Calculated properties

ordered In0.2Ga0.8P0.6Sb0.4 (space group #8) by SevenNet-0 (machine-learned potential) -> GH 20.14 GPa, polycrystalline Young's modulus (Hill) 53.47 GPa
Zn2PF (space group #187) by DFT-LDA -> calculated E_gap 0.00 eV
Na2O (space group Fm-3m) by DFT-LDA (remark: doubtful) -> orientationally averaged effective hole mass (harmonic average) 5.016 mₑ
TaIrSi2 (space group #31) by GGA-PBE -> formation energy -0.39 eV/atom
Co2NiSi6 (space group P-3m1), -3.6% biaxial strain in the (0001) plane by GGA-PBEsol -> mean atomic volume 12.2 Å^3/atom
AgAl3 (space group P4/mmm) by GGA-PBE -> mean atomic volume 16.8 Å^3/atom
Zn3SSeTe (space group P3m1), -1.5% biaxial strain in the (0001) plane by GW (G0W0 from PBE) -> calculated E_gap 0.78 eV
ordered AgInSe0.5Te1.5 (space group #5), (001) in-plane biaxial strain of -1.2% by GGA-PBE (remark: doubtful: so small a gap may close between the k-points) -> calculated E_gap 0.10 eV
Ca2TeSe (space group P4/mmm) by PBE+D3(BJ) -> mean atomic volume 28.4 Å^3/atom
Sr2PdAu3Ge4 (space group #72), Ibam atomic arrangement with 25% mixed pairs by GGA-PBEsol -> formation energy -0.58 eV/atom
Li4CrNi3O8 (space group #166) by PBE+U -> magnetic moment per atom 0.38 μB/atom
ordered Sn0.25Ge0.75Se (space group #6), (001) in-plane biaxial strain of +1.5% by GLLB-SC -> calculated E_gap 1.43 eV
Cu3PS2Se2 (space group #5) by GGA-PBEsol -> lowest zone-centre optic mode frequency (negative when imaginary) 60.78 cm⁻¹
AlSb (space group #225), in the unit cell of InSb by GGA-PBEsol -> calculated E_gap 0.00 eV [observed: unstrained AlSb (phase not stated): band gap 1.65 eV (77 K, indirect)]
NbWMo (space group #156), at 6 GPa by GGA-PBEsol -> mean atomic volume 15.7 Å^3/atom
ordered Ga0.5Al0.5As0.5Sb0.5 (space group #156) by GGA-PBEsol -> electron band mass 0.10 mₑ
ordered In0.5Ga0.25Al0.25N (space group #6), +1% strain applied along the [010] axis by GGA-PBEsol -> orientationally averaged effective hole mass (harmonic average) 0.299 mₑ, strain energy 0.759 meV atom⁻¹, uniaxial stress (tension positive) 1.959 GPa
AlBNP (space group #187) by DFT-LDA (remark: doubtful: it includes the strain energy of another functional's geometry) -> formation energy 1.49 eV/atom
rocksalt LiI, at 1 GPa by GGA-PBEsol (remark: without LO-TO splitting) -> highest optical phonon frequency at Γ 182 cm⁻¹ [observed: LiI (Fm-3m): highest zone-centre phonon 144 cm⁻¹ (film, far-infrared transmission)]
AgTaO3 (space group #167), +3% strain applied along the [1-100] axis by DFT-LDA (remark: doubtful) -> orientationally averaged effective hole mass (harmonic average) 1.685 mₑ
B1 PbTe by DFT-LDA -> K0 49 GPa [observed: bulk modulus 39.8 GPa]
NbMoO5 (space group #107) by revPBE -> density of states within about 0.2 eV of the Fermi energy 0.293 states/eV per atom
Pb2ScNbO6 (space group P4/mmm) by GLLB-SC (remark: doubtful) -> orientationally averaged effective hole mass (harmonic average) 0.622 mₑ
Cs2PbSnI6 (space group #26) by DFT-LDA -> GH 8.30 GPa, polycrystalline Young's modulus (Hill) 21.63 GPa, isotropic Poisson ratio (VRH) 0.304, vL (polycrystal) 2.311 km/s, speed of sound (shear waves, polycrystal) 1.227 km/s